Calculated properties

- LaSn [Cmcm], unit cell chosen so that c < a < b: r²SCAN a 4.833 Å, b-axis length 12.011 Å, c lattice constant 4.453 Å [observed: a = 4.763, b = 11.911, c = 4.409 Å (single crystal, single-crystal X-ray diffraction, on the paper's own axes)]
- Mg+Hf co-substituted Al0.67Sc0.33N in the zinc blende structure (cation site fractions: Mg 2.08%, Hf 2.08%), zero external stress, random alloy modelled by one Al30Sc16HfMgN48 SQS: r2SCAN+rVV10 (remark: not checked against measurements) lattice constant a 4.549 Å
- wz-AlN:Ca,V with 4.17% Ca and 2.08% V as percentages of all cation sites, zero external stress, random alloy modelled by one Al45Ca2VN48 SQS: r2SCAN+rVV10 (remark: not checked against measurements) lattice constant a 3.134 Å, c-axis lattice constant 5.000 Å
- rutile TiO2, (111) film at -1% biaxial strain, space group C2/m, the ideal rutile cell's axes a ≤ b: PBEsol (remark: not checked against measurements; its symmetry isn't settled) a 4.560 Å, cell length b 4.560 Å, c lattice parameter 2.943 Å, cell volume per formula unit 30.59 Å³, maximum deviation from 90° of the angles between lattice vectors 0.7 degrees